Formula, Symmetry, Method, Remark, Result, observed
rhombohedral Mg2TiO4, "R3m, #160", r2SCAN meta-GGA, -, hydrostatic piezoelectric strain constant 2.6 pC/N; lowest principal piezoelectric d coefficient (E ∥ polar axis) -1.6 pC/N; maximum shear piezoelectric coefficient 7.8 pC/N; max. thickness-shear k² 3.4 %, -
cubic PdGaGe, "F-43m, #216", r2SCAN meta-GGA, -, formation enthalpy -0.32 eV/atom, -
cubic La2C3, "I-43d, #220", r2SCAN meta-GGA, -, mean atomic volume 17.2 Å³ per atom, volume = 17.14 Å³/atom (diffraction)
tetragonal Rb2UTiO6, "P4mm, #99", r2SCAN meta-GGA, -, E_compound − E_competing phases 62 meV/atom, -
tetragonal Ag2PdCl4, "P4/mmm, #123", r2SCAN meta-GGA, without LO-TO splitting, highest phonon wavenumber at q = 0 (without LO–TO splitting) 336 cm-1, -
tetragonal NaCu2P2, "I4/mmm, #139", r2SCAN meta-GGA, -, "phonon-limited resistivity at 300 K along the most conductive direction (r2SCAN) 8.65 μΩ-cm; r2SCAN electrical resistivity anisotropy ratio (max/min) 1.38; phonon contribution to the resistivity at 77 K (Ziman formula, r2SCAN meta-GGA) 1.45 μΩ-cm; r2SCAN relative temperature coefficient of the electron-phonon resistivity, d(ln ρ)/dT, at 300 K 0.38 % per K; τ_Drude (300 K, r2SCAN) 21.2 fs; Drude plasma frequency calculated with r2SCAN 4.66 eV", -
cubic ZnBe3Se4, "P-43m, #215", HSE06 hybrid DFT, -, calculated min. direct gap 3.56 eV, -
orthorhombic NiTa2Se5, -, r2SCAN+rVV10, -, density 7.65 g cm⁻³; E_compound − E_competing phases -25 meV/atom; cohesive energy per atom 5.22 eV/atom; Fermi-level density of states 0.18 per eV per atom, -
cubic K2Pb2S3, "I2_13, #199", DFT (PBEsol), -, mean atomic volume 30.4 Å³ per atom, -
tetragonal InPb, "P4/nmm, #129", r2SCAN+rVV10, -, net magnetic moment μ 0.00 μB/atom, -
rhombohedral SnCN2, "R-3m, #166", "HSE06, on the structure from r2SCAN, of the electrons alone, at long wavelengths", -, HSE06 birefringence 1.105; HSE06 refractive index 2.652, -
tetragonal Ag2ZnTiS4, "I-4, #82", HSE06 hybrid DFT, -, calculated energy band gap 2.08 eV, -